DFT results

MoVS2Se2 in P3m1
functional: LAK
D(E) averaged from about 0.2 eV below to about 0.2 eV above EF: 0.127 states/eV per atom
spin polarisation in the vicinity of the Fermi level: -62.33 %
maximum site-projected spin moment: 0.971 μB

hexagonal close-packed Ni, +0.8% [1-100] uniaxial strain
functional: GGA-PBEsol
lattice parameter a: 2.460 Å
c: 4.006 Å
crystallographic density Dx: 9.336 g/cm3
mean nearest-neighbour distance: 2.440 Å
minimum first-shell distance around Ni: 2.440 Å
longest Ni bond length in the first coordination shell: 2.460 Å
measured: unstrained Ni (Fm-3m): density 8.902 g/cm³ (at STP); unstrained Ni (α, hcp, P63/mmc): a = 2.495, c = 4.088 Å (298 K)

CoRh in R-3m, no. 166, +2% [1-100] uniaxial strain
functional: GGA-PBEsol
lattice parameter a: 2.639 Å
c: 12.44 Å
crystallographic density Dx: 10.89 g/cm3
mean nearest-neighbour distance: 2.565 Å
minimum first-shell distance around Co: 2.565 Å
longest Co bond length in the first coordination shell: 2.639 Å

TlGdSeTe in R3m, no. 160
functional: GGA-PBE
remark: doubtful: the gap is so narrow that the bands may be inverted
direction-averaged hole mass mh (harmonic mean): 0.237 m_0

SiGe in P3m1, no. 156
functional: SevenNet-0 (machine-learned potential)
formation enthalpy: 0.0 eV/atom

rhombohedral GeTe, +0.5% [11-20] uniaxial strain
functional: PBE0@PBE
calculated bandgap energy: 1.1 eV
measured: unstrained GeTe (distorted rock salt, R3m): band gap 0.6 eV

Zr2TiNiSi4 in Pm, -3% biaxial strain in the (010) plane
functional: GGA-PBEsol
longest Ti bond length in the first coordination shell: 2.773 Å
strain perpendicular to the (010) plane: 2.817 %

PbAlAu2O4 in P-6m2, no. 187, +1% biaxial strain parallel to (0001)
functional: GGA-PBE
lattice parameter a: 3.216 Å
c: 25.72 Å
crystallographic density Dx: 9.979 g/cm3
mean nearest-neighbour distance: 2.082 Å
minimum first-shell distance around Al: 2.050 Å
longest Al bond length in the first coordination shell: 2.051 Å

In2PSb in P3m1, no. 156, +0.5% biaxial strain parallel to (11-20)
functional: GGA-PBEsol
lattice parameter a: 4.380 Å
c: 7.256 Å
crystallographic density Dx: 5.290 g/cm3
mean nearest-neighbour distance: 2.627 Å
minimum first-shell distance around In: 2.560 Å
longest In bond length in the first coordination shell: 2.833 Å

RuNbSr2O6 in P4/mbm, no. 127
functional: LDA
magnetization M: 0.1 μB per atom

Ge3Si3N8 in P3, no. 143, +3% biaxial strain parallel to (11-20)
functional: GGA-PBEsol
strain perpendicular to the (11-20) plane: -2.135 %

HgRu2Si in P4/mmm, no. 123
functional: GGA-PBE
D(E) averaged from about 0.2 eV below to about 0.2 eV above EF: 1.069 states/eV per atom
average vF: 3.154 10⁵ m/s

Sc in R-3m, no. 166, +2% biaxial strain parallel to (0001)
functional: r²SCAN
calculated bandgap energy: 0.0 eV
measured: unstrained Sc (P63/mmc): band gap 0 eV (a metal, no gap)

Si3C2Ge in Pmm2, no. 25
functional: PET-OMat-S (machine-learned potential)
remark: without LO-TO splitting
maximum zone-center phonon frequency (no LO-TO splitting): 756 cm^-1

BiScO2Te in I4mm, no. 107
functional: GGA-PBEsol
lowest zone-center optical phonon frequency (negative if imaginary): 57.02 cm^-1

Sn2AuPd2Cu in P-3m1, no. 164, under 2.5 GPa pressure
functional: r²SCAN
relative volume variation: -1.851 %

HgCaBr3 in R3c, no. 161
functional: r²SCAN
D(E) averaged from about 0.2 eV below to about 0.2 eV above EF: 0.523 states/eV per atom

Pt3Pd in R-3m, no. 166
functional: MACE-MPA-0 (machine-learned potential)
elastic stiffness constant C44: 43.91 GPa
Poisson's ratio from the Hill-averaged bulk and shear moduli: 0.386
vL (polycrystal): 4.045 km/s
transverse sound velocity vt of the polycrystalline aggregate: 1.743 km/s
Debye temperature from elastic wave velocities: 234.7 K

rhombohedral TiBaO3 in R3m, no. 160, -1% [0001] uniaxial strain
functional: PET-OMat-S (machine-learned potential)
strain-induced change in total energy: 0.845 meV per atom
σ_uniaxial (tensile > 0): -2.005 GPa

NbPb2AlO6 in Pmm2, no. 25, keeping the ScPb2NbO6 lattice
functional: r²SCAN
remark: doubtful
effective mass of electrons: 1.40 m_0

HfSnPb2O6 in R3m, no. 160, -1.5% [11-20] uniaxial strain
functional: GGA-PBEsol
remark: doubtful
direction-averaged hole mass mh (harmonic mean): 0.957 m_0

NaHZnP2O7 in P-1, no. 2, +1.5% [100] uniaxial strain
functional: GGA-PBE
strain-induced change in total energy: 0.393 meV per atom
σ_uniaxial (tensile > 0): 0.806 GPa

Zn2SSe in P-4m2, no. 115
functional: WC
direction-averaged hole mass mh (harmonic mean): 0.274 m_0

MgY4ScRh2 in R-3m
functional: GGA-PBE
D(E) averaged from about 0.2 eV below to about 0.2 eV above EF: 0.914 states/eV per atom

VF2 in P42/mnm, +1% biaxial strain in the (001) plane, other dimensions held
functional: WC+U
maximum site-projected spin moment: 2.476 μB

PdPt3Si4 in Pm, no. 6
functional: GGA-PBE
D(E) averaged from about 0.2 eV below to about 0.2 eV above EF: 0.242 states/eV per atom

CuCo in R-3m, no. 166
functional: SevenNet-l3i5 (machine-learned potential)
remark: without LO-TO splitting
maximum zone-center phonon frequency (no LO-TO splitting): 295 cm^-1

Zr2SnSrO6 in Pmm2, no. 25
functional: GGA-PBE
atomic volume: 15 Å^3/atom

FeTl2F5 in C2/c, no. 15
functional: PBE+U
magnetization M: 0.0 μB per atom

TiCaO2S in P4/mmm, no. 123
functional: WC
calculated bandgap energy: 0.8 eV

Zn2CdMgS4 in P3m1, no. 156
functional: GGA-PBE
atomic volume: 22 Å^3/atom

V2SbTe in P-6m2
functional: LDA
remark: not the ground state; doubtful: it includes the strain energy of another functional's geometry
formation enthalpy: 0.0 eV/atom